Computed values

With HSE06 hybrid DFT, we obtain for K₂TlSbS₃ in #8 a calculated E_g of 2.8 eV.
Calculations on TlPbCl₃ (thallium lead chloride) in #161 with HSE06 hybrid DFT yield a calculated E_g of 4.2 eV.
Calculations on BiCl2F in Cm with vdW-DF-cx yield a calculated E_g of 3.6 eV.
Calculations on LiMgIn in Pmma with DFT (PBEsol) yield a calculated E_g of 0.0 eV.
Calculations on Rb₂PtC₂ (rubidium platinum carbide) in #164 with HSE06 hybrid DFT yield a calculated E_g of 1.8 eV.
With DD-RSH-CAM with spin-orbit coupling, we obtain for 1T-ZrSe₂ in #164 a calculated E_g of 1.0 eV. Experimentally, ZrSe2 (P-3m1) has a band gap of 1.2 eV.
Calculations on Cs₂TeSeS in #4 with HSE06 hybrid DFT yield a calculated E_g of 1.8 eV.
With HSE06 hybrid DFT, we obtain for Rb₂W₄O₁₃ (rubidium tungsten oxide) in #35 a calculated E_g of 3.6 eV.
With r2SCAN meta-GGA, we obtain for ZrCl (zirconium chloride) in #166 a calculated E_g of 0.0 eV.
Calculations on KCuS (potassium copper sulfide) in #62 with DD-r²SCANH with spin-orbit coupling yield a calculated E_g of 3.7 eV.
With HSE06 hybrid DFT, we obtain for BaMgCdAs₂ (barium magnesium cadmium arsenide) in #156 a calculated E_g of 1.3 eV.
Calculations on BiTiSbO₆ in #149 with DD-r²SCANH with spin-orbit coupling yield a calculated E_g of 3.4 eV.
With HSE06 hybrid DFT, we obtain for Hg₂GeS₄ in #82 a calculated E_g of 2.0 eV.
With HSE06 hybrid DFT, we obtain for wurtzite InAs in #186 a calculated E_g of 0.5 eV. In the lab, InAs (wurtzite, P63mc) shows a band gap of 0.48 eV (nanostructure, 10 K, polarized photocurrent spectroscopy).
With HSE06 hybrid DFT, we obtain for Zr(SeO₃)F₂ in #62 a calculated E_g of 5.8 eV.
Calculations on KCu₃Se₂ (potassium copper selenide) in #12 with r2SCAN meta-GGA yield a calculated E_g of 0.4 eV.
With HSE06 with spin-orbit coupling, we obtain for AgBr (silver bromide) in #129 a calculated E_g of 2.0 eV. In the lab, AgBr (Fm-3m) shows a band gap of 2.6 eV (optical excitation energy).
Calculations on K₂ThI₆ (potassium thorium iodide) in #162 with HSE06 hybrid DFT yield a calculated E_g of 4.3 eV.
Calculations on LaIrS3 in Cmcm with DD-r²SCANH with spin-orbit coupling yield a calculated E_g of 1.5 eV.
Calculations on CsBr₂Cl in #160 with HSE06 hybrid DFT yield a calculated E_g of 3.3 eV.
With r2SCAN meta-GGA, we obtain for PtSbS in Pca21 a calculated E_g of 0.0 eV. In the lab, PtSbS (P213) shows a band gap of 0 eV (a metal, no gap).
With DFT (PBEsol), we obtain for Mg₂TiRu₂ intermetallic in #139 a calculated E_g of 0.0 eV.
Calculations on NaSH·H2O in Cc with HSE06 hybrid DFT yield a calculated E_g of 4.7 eV.
Calculations on NaAsS2 in C2/c with r2SCAN meta-GGA yield a calculated E_g of 1.6 eV. Experimentally, NaAsS2 (P21/c) has a band gap of 2.23 eV.
Calculations on CsInBr₃ (cesium indium bromide) in #225 with DD-r²SCANH with spin-orbit coupling yield a calculated E_g of 1.5 eV.
Calculations on TbInTa2O8 in P2 with HSE06 hybrid DFT (remark: 4f levels left out) yield a calculated E_g of 5.3 eV.
With r²SCAN+rVV10, we obtain for KNi₂Se₂ (potassium nickel selenide) in #139 a calculated E_g of 0.0 eV. Measurements on it find a band gap of 0 eV (a metal, no gap).
With HSE06 hybrid DFT, we obtain for Al₃AsO₆ in #147 a calculated E_g of 5.5 eV.
With HSE06 hybrid DFT, we obtain for Pd₂TeCl₂ in #15 a calculated E_g of 1.3 eV.
Calculations on Heusler Ni₂HfAl in #225 with r2SCAN meta-GGA yield a calculated E_g of 0.0 eV. When it is measured, the band gap is 0 eV (Heusler, a metal, no gap).
Calculations on CsLaHg₂Cd₂ intermetallic in #187 with r2SCAN meta-GGA yield a calculated E_g of 0.0 eV.
Calculations on KBe2F5 in P321 with r²SCAN+rVV10 yield a calculated E_g of 8.1 eV.